Calculated properties

- Lu2SiO5 (LSO) [C2/c]: DFT (r2SCAN) lowest optical phonon frequency at Γ (imaginary shown as negative) 82.12 1/cm
- SrAuAs [P63/mmc]: optB88-vdW cell volume per atom 25.1 Å³/atom
- RbAgInF6 [C2]: DFT (r2SCAN) (remark: doubtful: the average over energy may be far from the value at the Fermi level itself, and can even change the other way) density of states within about 0.2 eV of the Fermi energy 0.620 states/eV per atom
- CrMn2Ni [Fm-3m], +2.4% isotropic strain within the (001) plane: MEAM (force field) (remark: without LO-TO splitting) highest phonon wavenumber at q = 0 (without LO–TO splitting) 262 1/cm
- Na2CdCl4 [Cmmm], cell parameters taken from Na2CdBr4: hybrid DFT (HSE06) calculated band gap 5.08 eV
- In5SnBiSb2Te [P1]: hybrid DFT (HSE06) (remark: doubtful: the k-mesh, or the interpolation on it, may be too coarse) ΔE_mix vs. P1 In5SnSb3Te and P1 In5SnBi3Te 2.943 meV atom⁻¹
- ZrIr2Zn [P4/mmm]: DFT-PBEsol bulk modulus B0 225 GPa
- SnCd4Se5 [I-4]: AM05 calculated band gap 1.28 eV
- ZrRuNiIn [F-43m]: PBEsol+DMFT largest local d moment surviving at long times in the paramagnet 0.126 Bohr magnetons, largest instantaneous d-shell moment m_inst 1.460 Bohr magnetons, quasiparticle mass enhancement 1.259
- OsRuP4 [P2/m], cell parameters taken from OsRuAs4: DFT (r2SCAN) nearest-neighbor distance averaged over all atoms 2.428 Å, mean distance between the phosphorus site and the 4 closest atoms 2.463 Å
- PbRuTeO6 [P312]: LAK largest local spin magnetic moment μ_spin 1.555 Bohr magnetons
- LaAu2ZnGe2 [P-3m1]: hybrid DFT (HSE06) E_form -0.51 eV atom⁻¹
- BeSnPAs [I212121]: HSE03 θD from the mean sound velocity 396.8 K
- TiAs (titanium arsenide) [P-6m2], -2% isotropic strain within the (0001) plane: AM05 cell volume per atom 16.5 Å³/atom
- In2AsN [P4/mmm]: HISS (remark: doubtful: the cell and its end members may not have kept one structure) ΔE_mix vs. Fm-3m InN and Fm-3m InAs 547.8 meV atom⁻¹
- VW2 [I4/mmm]: DFT-PBEsol cell volume per atom 14.7 Å³/atom
- AuInGa2 [P4/mmm]: WC density of states within about 0.2 eV of the Fermi energy 0.403 states/eV per atom
- BiTe (bismuth monotelluride) [Fm-3m]: DFT (r2SCAN) calculated band gap 0.00 eV
- CuNiGe3O8 [Cm], -2.25% isotropic strain within the (100) plane: DFT-PBEsol largest local spin magnetic moment μ_spin 1.567 Bohr magnetons, average in-plane stress (tensile positive) -9.633 GPa
- Pt3Cu2 [R-3m], under 4 GPa pressure: MEAM (force field) lowest optical phonon frequency at Γ (imaginary shown as negative) 44.51 1/cm
- MgHgGe2As4 [I-4], +2.4% strain along the [001] axis, no transverse cell relaxation: PET-OMAD-S (machine-learned potential) (remark: without LO-TO splitting) highest phonon wavenumber at q = 0 (without LO–TO splitting) 277 1/cm
- TiGaSi [Cmcm], ε_[010] = +0.8%, uniaxial: hybrid DFT (HSE06) lowest optical phonon frequency at Γ (imaginary shown as negative) 104.6 1/cm
- ε-FeSi-type nickel monosilicide, -3% isotropic strain within the (001) plane: SCAN+rVV10 cell volume per atom 10.8 Å³/atom; vs measured: unstrained NiSi (Pnma): volume = 12.09 Å³/atom (diffraction)
- Zr2GaP [R-3m]: PET-MAD-S 1.6 (machine-learned potential) bulk modulus B0 113 GPa
- PtCu2Al [P4/mmm]: EAM (force field) (remark: doubtful: it relaxed to a cell whose proportions differ from the given one's by over 8%) elastic stiffness c44 62.30 GPa, Poisson's ratio (Voigt–Reuss–Hill average) 0.369, speed of sound (longitudinal, polycrystalline) 3.983 km/s, polycrystalline transverse sound velocity 1.814 km/s, θD from the mean sound velocity 257.9 K
- Ta2Ti2CN3 [P3m1], cell parameters taken from Ta2W2CN3: PBEsol+SOC density of states within about 0.2 eV of the Fermi energy 0.567 states/eV per atom, largest local spin magnetic moment μ_spin 0.526 Bohr magnetons, max. abs. orbital moment on a single atom 0.011 Bohr magnetons
- Pb2Si3Ge5 [R3m]: PET-OMat-S (machine-learned potential) elastic stiffness c44 16.49 GPa, Poisson's ratio (Voigt–Reuss–Hill average) 0.310, speed of sound (longitudinal, polycrystalline) 3.759 km/s, polycrystalline transverse sound velocity 1.973 km/s, θD from the mean sound velocity 221.5 K
- CrFe4Pd [F-43m]: MACE-MPA-0 (machine-learned potential) cell volume per atom 12.6 Å³/atom
- cubic antiperovskite Ca3GeO [Pm-3m], ε_[001] = +1.5%, uniaxial: SCAN0 calculated min. direct gap 1.284 eV, elastic strain energy 1.690 meV atom⁻¹, uniaxial stress (tension positive) 1.762 GPa; vs measured: Ca3GeO (Imma): optical gap = 0.8 eV (from a Tauc plot for a direct gap, at room temperature, by diffuse reflectance, on a pressed powder)
- Ga4AlSb5 [Imm2]: DFT (r2SCAN) E_form -0.24 eV atom⁻¹
- Cd4S3Te [Cmmm]: SevenNet-0 (machine-learned potential) Hill-averaged shear modulus GH 18.79 GPa, modulus of elasticity (Hill average) 51.26 GPa, Poisson's ratio (Voigt–Reuss–Hill average) 0.364, speed of sound (longitudinal, polycrystalline) 3.789 km/s, polycrystalline transverse sound velocity 1.752 km/s, θD from the mean sound velocity 207.1 K
- CoNiSn4 [R-3m]: PET-OMat-S (machine-learned potential) bulk modulus B0 84 GPa